DFT results

non-crystalline In–Ga–Zn oxide with [In]:[Ga]:[Zn] = 10:1:1, In atom (bonded to 5 O at 2.10 to 2.19 Å), defect-free, quenched sample 2 by r2SCAN meta-GGA (remark: such values missed their lab check, which had only other elements; a learned potential made the glass) => ¹¹⁵In quadrupolar coupling constant C_Q 139 MHz, electric-field-gradient (EFG) asymmetry η 0.48
InGaZnO₄ quenched into the amorphous state at 270 K ps⁻¹, O atom (bonded to 2 In and 2 Zn; 3.61 Å from the defect) at interstitial H (charge -1; as a hydroxyl; nearest metals Ga at 2.5 Å, In at 2.7 Å, Zn at 3.0 Å, In at 3.4 Å and In at 3.5 Å) by LAK on r2SCAN geometries (remark: such values missed their lab check; a learned potential made the glass; it may ionize in a larger cell; metals trap two of the electrons, and in HSE06 such forms are almost never as stable as charge +1) => C_Q(¹⁷O) -1.05 MHz
the reaction CH3C(CH2)NH2* → CH2C(CH2)NH2* + H* on Ni-terminated δ-Ni2Si(100) (axes b < a < c) by harmonic transition-state theory on optB88-vdW//rev-vdW-DF2 (remark: the same calculation in rev-vdW-DF2 missed its lab check on barriers) => log₁₀ of the forward rate constant k_f (s⁻¹) at 200 °C 4.2, log₁₀ of the forward rate constant k_f (s⁻¹) at 300 °C 5.8, log₁₀ of the forward rate constant k_f (s⁻¹) at 400 °C 7.0, log10(k_rev/s⁻¹) at 300 °C, per site at unit coverages 7.5, common logarithm of the reaction probability per molecule striking the surface from the gas at 300 °C 0.0
Ge–O bond-breaking reaction in acid hydrolysis of SiGe oxide with H₃O⁺(aq), modeled by the Ge(OH)₂F-OSiH₃ cluster, 3 further explicit waters, etchant at 1 mol/L, associative path by LC-ωPBE-D3(BJ)/SMD//B3LYP-D4 (remark: this method missed its lab check; probably too high, as the hydronium must stay beside the bond) => overall free-energy barrier ΔG‡ (25 °C, largest climb from the reactants or any earlier minimum) 57.4 kJ/mol, log₁₀(k_TST/s⁻¹) per bond (25 °C, [etchant] = 1 M) 2.7
gaseous MoF2, name: molybdenum difluoride by CCSD(T)//ωB97X-D3(BJ) (remark: not checked against measurements) => IE_v 8.99 eV, IE_ad 8.84 eV, electron affinity at the fixed neutral geometry 1.06 eV
MnP-type IrSi by r2SCAN+rVV10//rev-vdW-DF2 in VASP => enthalpy of formation -0.72 eV/atom [experiment: formation enthalpy = -128.8 kJ/mol, or -0.6675 eV/atom (powder, high-temperature direct synthesis calorimetry)]
gaseous CFCl2Br, name: bromodichlorofluoromethane by ωB97X-D3(BJ) => R_C–F 1.342 Å, center-to-ligand C-Cl separation 1.755 Å, R_C–Br 1.928 Å, Br–C–Cl angle 110 °, Br–C–F angle 108 °, θ_Cl-C-Cl 111 °
gas-phase dissociation SiMe2(OEt)2 → SiMe2(OEt) + OEt by PBE0-D3(BJ)//ωB97X-D3(BJ) (remark: not checked against measurements; a structure keeps a stray imaginary mode) => bond dissociation energy (BDE) at 0 K 4.85 eV
amorphous In-Ga-Zn oxide (In:Ga:Zn = 2:1:1), In atom (bonded to 5 O and 1 H; to 6 O without the defect; 2.24 Å from the defect) at an O vacancy holding two H (charge +2; as one H on metal and a hydroxyl; the missing O was bonded to 2 In and 2 Zn; nearest metals Zn at 1.9 Å, In at 2.2 Å, In at 2.2 Å, Zn at 2.6 Å and Zn at 3.5 Å) by HSE06 on r2SCAN geometries (remark: such values missed their lab check, which had only other elements; a learned potential made the glass; the sign means little, as η is near 1) => ¹¹⁵In quadrupolar coupling constant C_Q 147 MHz
surface reaction TiF₄* + AlH₃* → AlH₃F* + TiF₃* on the Al-terminated γ-TiAl(110) surface by harmonic transition-state theory on r2SCAN+rVV10//rev-vdW-DF2 (remark: the same calculation in rev-vdW-DF2 missed its lab check on barriers; the slab's lower magnetic state isn't used) => log10 of the forward rate constant in s⁻¹ at 200 °C, per site at unit coverages 6.9, log10 of the forward rate constant in s⁻¹ at 300 °C, per site at unit coverages 8.0, log10 of the forward rate constant in s⁻¹ at 400 °C, per site at unit coverages 8.8
van der Waals stack of two identically oriented H-MoTe₂ monolayers arranged as AbA BcB, at -1% biaxial strain, sites lettered from the bottom, anions in capitals by HSE06 on r2SCAN+rVV10 geometries (remark: not checked against measurements) => theoretical band gap E_g 1.46 eV
aqueous [Zn(NH3)2(H2O)4]²⁺, octahedral, singlet by B3LYP-D4/C-PCM with 12 explicit outer waters => average Zn–NH3 bond length 2.123 Å, mean Zn–O(aqua) distance 2.200 Å, number of hydrogen bonds donated to outer-sphere water molecules 9, number of H-bonds accepted by the solute from the outer waters 4
an adlayer of PF3 on Mo/Si-terminated tetragonal MoSi2(110), 1.25 nm² cell by optB88-vdW//rev-vdW-DF2 (remark: not checked against measurements) => mean energy of adsorption per adsorbed species at 5.6 nm⁻² (more negative = stronger binding, zero = unbound) -1.81 eV
the gas-phase ion-pair formation e⁻ + Ge(SiMe3)Cl3 → Ge(SiMe3)Cl2⁺ + Cl⁻ + e⁻ by B2GP-PLYP-D3(BJ)//ωB97X-D3(BJ) (remark: not checked against measurements) => reaction threshold energy from thermochemistry at 0 K 7.30 eV
Ti₂N [P4₂/mnm], Al_N defect by r2SCAN meta-GGA (remark: not checked against measurements) => Al impurity formation energy, referenced to bulk Al and N₂ 7.75 eV
clean (111) facet of Pt, reaction Hf(MeCp)2Me2 → Hf(MeCp)2Me* + Me* (Hf(MeCp)2Me2 = dimethylbis(methylcyclopentadienyl)hafnium), 1.07 nm² cell by rev-vdW-DF2//r2SCAN+rVV10 (remark: not checked against measurements; its electronic state is in doubt) => reaction energy before product desorption, relative to the separated reactants -2.68 eV
gaseous NI2⁺, triplet, cation of: nitrogen diiodide by ωB97X-D3(BJ) (remark: a ground state's spin is unsure) => vibrational wavenumber in the harmonic approximation (mode 1 out of 3, lowest first) 137 cm^-1, vibrational wavenumber in the harmonic approximation (mode 2 out of 3, lowest first) 367 cm^-1, vibrational wavenumber in the harmonic approximation (mode 3 out of 3, lowest first) 853 cm^-1
gas-phase reaction ReH(CO)5 → ReH(CO)4 + CO by PBE0-D3(BJ) => initial-state Re-C bond length for the ligand that is lost 1.989 Å, cumulative Wiberg-Mayer bond order of the leaving ligand to the remaining fragment 0.82, relaxed force constant of the bond that breaks 274 N/m, net charge on the dissociating ligand in the undissociated reactant from Bader analysis -0.19 e, electronic dissociation energy to frozen fragments 240 kJ/mol
alpha-quartz SiO₂ [P3₂21], P_Si–Oᵢ complex, in its lowest form at each charge by DD-r2SCAN (remark: not checked against measurements) => V_rel (q = +1, E_F = VBM) 5.3 Å³, relaxation volume for q = +1, E_F at the CBM 25.9 Å³, dΔE_f/dε for (001) in-plane biaxial strain (positive in tension), q = +1, ε_F = 0 at the VBM 15 meV/%, rate of change of the formation energy with uniaxial-stress tensile strain along [100], q = +1, Fermi energy at the valence band edge, lowest value over orientations 0 meV/%, strain coefficient of the formation energy (tension positive) for uniaxial loading along [100] with free lateral relaxation, most positive over orientations, charge +1, Fermi level at E_V 12 meV/%
NiAl [Pm3̄m], Brᵢ defect, most stable site, Br next to 4 Ni and 4 Al, Br taken from HBr with release of H2 by RPBE on rescaled r2SCAN geometries (remark: not checked against measurements; the small cell strains the interstitial, raising its energy) => solution energy without ZPE correction 7.74 eV, ZPE-corrected solution energy (ZPE from r2SCAN) 7.76 eV
surface obtained by adding 6.1 Br atoms per nm² to bare Cu(111), recoil ejection of Br from the surface, kick along the outward normal to the Br atom, which has 3 Br-Cu bonds to the surface and is outermost, 0.66 nm² cell at 0 K, one trajectory after a recoil of 3.639 eV by r2SCAN molecular dynamics => Br height change z(17.52 fs) − z(0) 0.50 Å, Br height change z(38.69 fs) − z(0) 1.04 Å, Br height change z(64.34 fs) − z(0) 1.57 Å, Br height change z(90.43 fs) − z(0) 2.01 Å, Br height change z(126.15 fs) − z(0) 2.51 Å
CaHg₂ [P6/mmm], r2SCAN structure by HSE06 + Boltzmann transport with a constant mean free path (remark: not checked against measurements) => transverse orbital magnetoresistance ratio averaged over three axes for field times mean free path of 100 T nm 1.8 %, transverse orbital magnetoresistance ratio averaged over three axes for field times mean free path of 1000 T nm 35 %, relative resistivity change from orbital motion in a longitudinal magnetic field, averaged over three axes at Bℓ = 100 T nm 0.70 %, relative resistivity change from orbital motion in a longitudinal magnetic field, averaged over three axes at Bℓ = 1000 T nm 12 %
second transition state in the aqueous cleavage of the Si-O bond of Si(CH=CH2)(OH)2-OSiH3 (a cluster model of a low-k film or a silane's monolayer) by acid hydrolysis with H3O⁺, 3 further explicit waters, etchant at 1 mol/L, associative path; at this point: Si-O breaks and H transfer by ωB97M-V/SMD//B3LYP-D4 (remark: a structure keeps a stray imaginary mode) => WBI(Si–O_leaving) 0.30, intrinsic atomic orbital partial charge on the central silicon atom 1.78 e, IAO partial charge of the leaving oxygen atom -0.85 e
gaseous InCpMe⁺, cation of: (cyclopentadienyl)(methyl)indium by ωB97M-V//ωB97X-D3(BJ) => ground-state multiplicity 1